First-principles data

Task: estimate the HSE result for erbium aluminum garnet (Er₃Al₅O₁₂).
Answer: mean atomic volume 10.6 Å3/atom
As measured, Er3Al5O12 (Ia-3d) has a volume of 10.75 Å³/atom (295 K, diffraction).

Task: estimate the optB86b-vdW result for Bi₂CdS₄ (space group C2/m).
Answer: mean atomic volume 24.5 Å3/atom

Q: What does r²SCAN+rVV10 give for BaGa₂Ge₂O₈ (space group P2₁/c)?
A: The mean atomic volume is 15.4 Å3/atom.
Experiment gives BaGa2Ge2O8 (P21/c) a volume of 15.61 Å³/atom (diffraction).

Q: What does r²SCAN give for CoGa3 (space group P42/mnm)?
A: The mean atomic volume is 15.3 Å3/atom.
Measurements on it find a volume of 15.33 Å³/atom (diffraction).

Q: What does vdW-DF-cx give for PdSn2 (space group I41/acd)?
A: The mean atomic volume is 21.6 Å3/atom.
Experiment gives PdSn2 (I41/acd) a volume of 21.37 Å³/atom (diffraction).

Q: What does PET-OMATPES (a learned potential that was trained on r²SCAN), at its own relaxed structure and not DFT's give for CsCl-type PdAl?
A: The mean atomic volume is 14.2 Å3/atom.

Q: What does LAK give for cubic perovskite SrGeO₃?
A: The mean atomic volume is 11.3 Å3/atom.
When SrGeO3 (C2/c) is measured, the volume is 15.91 Å³/atom (293 K, diffraction).

Q: What does PBE0 give for D023 ZrAl₃?
A: The mean atomic volume is 17.2 Å3/atom.
Experimentally, it has a volume of 17.34 Å³/atom (diffraction).